DFT results

r2SCAN+U gives a neutral V vacancy in VSiO3 (C2/c) (V-rich) a formation enthalpy of 1.68 eV.
r²SCAN predicts that the (101̄0) surface plane of strontium zirconium nitride SrZr₂N₃ (P6₃/mmc) has a surface energy γ of 1.32 J m⁻².
HSE06, as a correction to r2SCAN+rVV10 predicts that the (010) surface plane of bismuth manganese oxide BiMnO₅ (C2/c) has an ionization energy (HSE06) of 7.49 eV and a HSE06 electron affinity of the most stable surface of 6.04 eV.
r²SCAN gives the (311) surface plane of magnesium titanium oxide Mg₆TiO₈ (Fm3̄m) a molecular H₂ adsorption energy (DFT, r2SCAN) of -0.20 eV.
r²SCAN predicts that the lanthanum titanium oxide La₄Ti₃O₁₂ (P3̄) has an incompressibility of 149 GPa.
r2SCAN+U gives the titanium tungsten oxide Ti₂₁W₂O₄₈ (Amm2) a volume per atom of 10.7 Å^3/atom.
r2SCAN+rVV10 gives the (110) surface of AgCuIn2Te4 (I-42m) (remark: may be polar) a surface energy γ of 0.54 J m⁻².
r2SCAN+D4 predicts that Fr₃SbTe₃ (Pnma) has an incompressibility of 9 GPa.
r²SCAN predicts that the strontium gold tin selenide SrAu₂SnSe₄ (C222₁) has a G of 8 GPa and a Young's modulus of 23 GPa.
r²SCAN gives the (001) surface plane of Ta₃W₂Au₄ intermetallic (I4/mmm) a surface energy γ of 1.18 J m⁻².
r²SCAN gives tetragonal Pb₃O₄ a calculated band gap of 1.53 eV. As measured, it has a band gap of 2.25 eV (red lead).
r²SCAN predicts that Mn4Ni9Hg6 (P4/m) has a site magnetic moment (max.) of 3.70 Bohr magnetons, a Js of 0.85 T, an absolute spin polarisation at the Fermi level of 3 % and an energy by which FM order is favored over the best competing order of 5 meV per magnetic atom.
r²SCAN gives PdO2 (P63mc) a volume per atom of 11.8 Å^3/atom.
r²SCAN predicts that the strontium germanide SrGe (P2₁2₁2₁) has a volume per atom of 28.6 Å^3/atom. Experiment gives SrGe (Cmcm) a volume of 28.46 Å³/atom (diffraction).
r2SCAN+rVV10 gives ordered CuNbSe₁.₅S₀.₅ (P2₁/c) a volume per atom of 18.0 Å^3/atom.
r²SCAN predicts that the (001) surface plane of Ba₂Y₂Ni₄Ir₃ intermetallic (C2/m) (spin-paired calculation) has a surface energy γ of 0.07 J m⁻².
r²SCAN predicts that calcite-type InBO₃ has a density of 5.50 g/cm3, an energy relative to competing phases of -90 meV/atom and an E_coh of 5.71 eV atom⁻¹.
r²SCAN gives the strontium tin fluoride SrSnF₆ (R3̄) an electron density-of-states effective mass of 0.64 m_e, a hole density-of-states effective mass of 45.40 m_e, an electron effective mass in the lightest direction of 0.60 m_e, an electron effective mass in the heaviest direction of 0.68 m_e, an energy separation between the CBM and the opposite-spin conduction band edge of 0.00 eV and a minimum energy spacing between the highest and second-highest valence bands near the band edge of 0.00 eV.
GGA-PBEsol predicts that Pt4Al (P4/m) has a density of 18.28 g/cm3, an energy relative to competing phases of 29 meV/atom and a Fermi-level density of states of 0.92 per eV per atom.
r2SCAN+rVV10 gives CsBI₄ (F4̄3m) a G of 4 GPa and a Young's modulus of 11 GPa.
r²SCAN predicts that the manganese boride MnB₃ (C2/m) has a density of 4.79 g/cm3, an E_coh of 5.62 eV atom⁻¹ and a Fermi-level density of states of 0.169 per eV per atom.
r²SCAN predicts that Ti3CdB5 (P-3m1) has a formation energy per atom of -0.94 eV atom⁻¹.
r²SCAN predicts that the thorium aluminum carbide ThAl₄C₄ (P3̄m1) has a calculated band gap of 0.06 eV.
r²SCAN predicts that the (0001) surface of Hg4Hf5N4 (P63/mmc) has a surface energy γ of 0.48 J m⁻².
a learned potential, on slabs that it relaxed and DFT didn't predicts that GaReO5 (I-4) has an area-weighted surface energy of the Wulff shape (MLIP-relaxed slabs, no DFT relaxation) of 0.38 J m⁻², a percentage area of the dominant form in the equilibrium habit, from slabs optimised with a machine-learned interatomic potential and not DFT of 69 %, a Wulff shape flatness (MLIP-relaxed slabs, no DFT relaxation) of 1.35, an elongation of the equilibrium crystal shape from slabs relaxed with a machine-learned potential rather than DFT of 1 and a sphericity Ψ of the Wulff construction from slabs optimized with a machine-learned interatomic potential and not with DFT of 0.90.
r²SCAN gives SrTi2RuSb (P4/nmm) a G of 40 GPa and a Young's modulus of 100 GPa.
r2SCAN+rVV10 gives KCuHfTe2S (Cmcm) a G of 25 GPa and a Young's modulus of 62 GPa.
r2SCAN+rVV10 gives the lithium chromium oxide Li₂Cr₂O₇ (P1̄) a formation energy per atom of -1.99 eV atom⁻¹.
r2SCAN+rVV10 gives ordered CdTe₀.₇₅S₀.₂₅ (R3m) a formation energy per atom of -0.55 eV atom⁻¹.
r²SCAN gives Mg₁₄Cd₆Zn₁₄SnSe₃₅ (111̄) (Cm) (remark: may be polar) a surface energy γ of 0.59 J m⁻².
r2SCANh predicts that Bi₄Ge₅O₁₄(BO₃)F (Pm) has a magnetic moment of 0.00 Bohr magnetons per atom.
r2SCAN+U gives the (311̄) surface plane of hafnium titanium oxide Hf₂TiO₆ (P2₁/c) a surface energy γ of 1.05 J m⁻².